[PBE] Y2Si3As4O3 [P-42_1m, #113]: computed minimum direct band gap = 1.354 eV
[PBEsol] orthorhombic CaCl2 [Pnnm, #58], -1% biaxial strain in the (100) plane: volume per atom = 27 Å^3/atom; vs observed: unstrained CaCl2 (Pnnm): volume 28.09 Å³/atom (diffraction)
[PBE] Hf3V2N5 [Immm, #71]: electronic DOS in a window of about ±0.2 eV centered on the Fermi energy = 0.602 states/eV per atom
[PW91] TaVN2 [Imm2, #44]: volume per atom = 10 Å^3/atom
[PW91] ordered In0.75Ga0.25Bi [Cm, #8], on the lattice of In3GaSb4 (remark: doubtful): electronic DOS in a window of about ±0.2 eV centered on the Fermi energy = 0.066 states/eV per atom
[PBEsol] B11 TiAg [P4/nmm], +1.5% uniaxial strain along [100]: electronic DOS in a window of about ±0.2 eV centered on the Fermi energy = 0.432 states/eV per atom, average Fermi velocity = 4.256 10⁵ m/s, strain energy E_s = 1.542 meV/atom, uniaxial stress σ (positive in tension) = 2.215 GPa
[SevenNet-l3i5 (machine-learned potential)] ZrSi2O6 [C2, #5]: formation energy from the elements = -2.9 eV/atom
[PET-OMat-S (machine-learned potential)] In2Al3P5 [R3m] (remark: without LO-TO splitting): top zone-centre optical mode = 454 cm^-1
[PBEsol] NbMoAs4 [Cm, #8], +2.4% uniaxial strain along [010]: electronic DOS in a window of about ±0.2 eV centered on the Fermi energy = 0.485 states/eV per atom, strain energy E_s = 4.921 meV/atom, uniaxial stress σ (positive in tension) = 3.511 GPa
[rev-vdW-DF2] FeI2 [P-3m1, #164], -4.5% biaxial strain in the (0001) plane: cell length a = 3.782 angstrom, lattice constant c = 6.808 angstrom, theoretical density = 6.099 g/cm³, mean nearest-neighbor separation = 2.759 angstrom, shortest bond length from Fe to its first coordination sphere = 2.759 angstrom, longest Fe–neighbour distance in the first coordination sphere = 2.759 angstrom; vs observed: unstrained FeI2 (CdI2 type, P-3m1): a = 4.04, c = 6.75 Å; unstrained FeI2 (hexagonal, P-3m1): density 5.31 g/cm³
[PBEsol] La4Y2O9 [C2/m, #12]: shortest bond length from La to its first coordination sphere = 2.323 angstrom, longest La–neighbour distance in the first coordination sphere = 2.795 angstrom
[r²SCAN] IrRhNiAl3 [P4mm]: formation energy from the elements = -1.0 eV/atom